Formula & Symmetry & Method & Remark & Highest Γ-point phonon frequency [cm⁻¹] & experimental value \\
\hline
diamond-cubic Ge & Fd-3m & RPBE & without LO-TO splitting & 271 & highest zone-centre phonon = 300.5 cm⁻¹ (diamond cubic, 300 K, micro-Raman spectroscopy) \\